First-principles data

## In3Al3N4Sb2 [P3m1]
DFT (r2SCAN) results
ρ_calc: 5.514 g cm⁻³
average nearest-neighbor distance: 2.228 Å
unit cell dimension a: 3.423 Å
cell length c: 21.52 Å
average distance from the Sb site to its 4 nearest neighbors: 2.991 Å

## HfZrSi2O8 [C222]
DFT-PBEsol results
mean atomic volume: 11.3 Å³/atom

## ScSbSeTe2, 2D sheet
DFT (LDA) results
ionisation energy: 5.39 eV

## ZrTaC2 [Pmm2], -0.75% biaxial strain in the (001) plane
SevenNet-l3i5 (machine-learned potential) results
strain energy: 2.273 meV per atom
⟨σ_∥⟩ (tension positive): -4.027 GPa

## CdB2ZrO6 [R-3]
MACE-MPA-0 (machine-learned potential) results
remark: without LO-TO splitting
top zone-centre optical mode: 1158 cm-1

## Ga4Se3Te3 [Cm]
PBE+D3(BJ) results
formation enthalpy: -0.25 eV per atom

## Sn2Ti2SSe7 [P3m1]
PET-OMat-S (machine-learned potential) results
remark: doubtful: it includes the strain energy of another functional's geometry
formation enthalpy: -0.69 eV per atom

## Sn3Pb3Si2 [P3m1]
DFT (LDA) results
formation enthalpy: 0.23 eV per atom

## TaNb5P6 [Pmm2]
DFT-PBE results
remark: doubtful: it includes the strain energy of another functional's geometry
formation enthalpy: -0.99 eV per atom

## TaNbO5 [Pm], at 6 GPa
DFT (r2SCAN) results
mean atomic volume: 13.5 Å³/atom

## Mo2SeTe3 [Imm2]
DFT (LDA) results
hole conductivity effective mass (directional harmonic mean): 1.313 m₀

## PbSnSTe [P4/mmm]
DFT-PBE results
K_0: 44 GPa

## TaNbO4 [P21/c], -1% biaxial strain in the (010) plane
DFT (r2SCAN) results
unit cell dimension a: 5.672 Å
b lattice parameter: 5.012 Å
cell length c: 5.670 Å
ρ_calc: 8.004 g cm⁻³
average nearest-neighbor distance: 2.000 Å
smallest first-neighbour distance of oxygen: 1.997 Å

## Zn2HgSTe2 [P3m1]
RPBE results
mean atomic volume: 29.9 Å³/atom

## 14H-SiC, +1.5% biaxial strain in the (10-10) plane, other dimensions held
GFN1-xTB (tight binding) results
average electron effective mass: 0.63 m₀
measured: unstrained SiC (α, P63mc): electron mass 0.6 m_e (averaged effective mass)

## MnPtNi2 [Pmmm]
DFT-PBEsol results
remark: not the ground state
average DOS within approximately ±0.2 eV of the Fermi level: 1.427 states/eV per atom
avg. Fermi velocity v_F: 2.109 10⁵ m/s
maximum atom-resolved spin moment: 3.125 Bohr magnetons
directionally averaged bare plasma frequency: 5.018 eV
direction-averaged resistivity scaling figure of merit (ρ_0λ): 6.496 10⁻¹⁶ Ω m²

## MgIn2HfO6 [P-3m1], +1.5% uniaxial strain along [11-20]
DFT-PBEsol results
wavenumber of the lowest-lying optical phonon at the Brillouin zone centre (negative if imaginary): 64.89 cm-1
mean electronic dielectric constant ε_∞: 4.899
zero-frequency electronic refractive index (directional average): 2.213

## BiScAl2O6 [I-42m]
RPBE results
mean atomic volume: 10.6 Å³/atom

## 2H-WSe2, at 1.5 GPa
GW (G0W0 from PBE) results
calculated energy band gap: 1.12 eV
measured: WSe2 (P63/mmc): band gap 1.2 eV (n-type)

## WNbTe4, sheet
DFT-PBE results
average DOS within approximately ±0.2 eV of the Fermi level: 0.636 states/eV per atom

## YInS2Cl2, 2D sheet
HSE06@PBE results
remark: doubtful
electron affinity: 3.83 eV

## CaCdPF [P4/nmm]
r2SCAN0 results
calculated E_g (direct): 2.882 eV

## GdAuSn [F-43m]
MACE-MPA-0 (machine-learned potential) results
longitudinal sound velocity v_l (polycrystalline): 3.670 km/s
S-wave velocity of the polycrystalline material: 1.902 km/s
Debye temperature Θ_D from the average sound velocity: 213.8 K

## MnGe4Se2Te3 [I4mm], -1% uniaxial strain along [001]
DFT-PBE results
strain averaged over the two transverse directions: 0.066 %

## MnCoB2 [I-4m2]
DFT-PBE results
net spin moment: 0.37 μB per atom
measured: Co0.5Mn0.5B (alloy, Pnma): saturation moment per atom 0.4245 μB (VSM)

## MnPtAs [F-43m], no spin
DFT-PBEsol results
energy referenced to the solution from a ferromagnetic initial guess: 1729 meV per Mn atom

## Fe6CoPt [P4/mmm]
EAM (force field) results
elastic stiffness coefficient c44: 129.7 GPa
Poisson's ratio (Hill): 0.321
longitudinal sound velocity v_l (polycrystalline): 5.515 km/s
S-wave velocity of the polycrystalline material: 2.833 km/s
Debye temperature Θ_D from the average sound velocity: 418.6 K

## hexagonal diamond Si [P63/mmc]
DFT-PBEsol results
ρ_calc: 2.330 g cm⁻³
average nearest-neighbor distance: 2.347 Å
unit cell dimension a: 3.825 Å
cell length c: 6.321 Å
average distance from the Si site to its 4 nearest neighbors: 2.351 Å
measured: a = 3.8, c = 6.28 Å (δ, hP4, metastable, decompressed from β-Si); Si (Fd-3m): density 2.33 g/cm³ (bulk)

## Mo [I4/mmm]
DFT-PBE results
mean atomic volume: 16.1 Å³/atom
measured: Mo (Im-3m): volume 15.57 Å³/atom (diffraction)

## Ba2TiSnO6 [P4/mmm], at 12 GPa
DFT (r2SCAN) results
remark: doubtful
average electron effective mass: 0.70 m₀

## SiSn [Pm-3m]
WC results
avg. Fermi velocity v_F: 13.51 10⁵ m/s
ΔE relative to P3m1: 286.0 meV per atom

## LuBiAl2O6 [R3], +2.4% biaxial strain in the (0001) plane, other dimensions held
DFT-PBE results
average nearest-neighbor distance: 2.019 Å
smallest first-neighbour distance of aluminum: 1.917 Å
longest center-to-vertex distance in the Al coordination polyhedron: 2.033 Å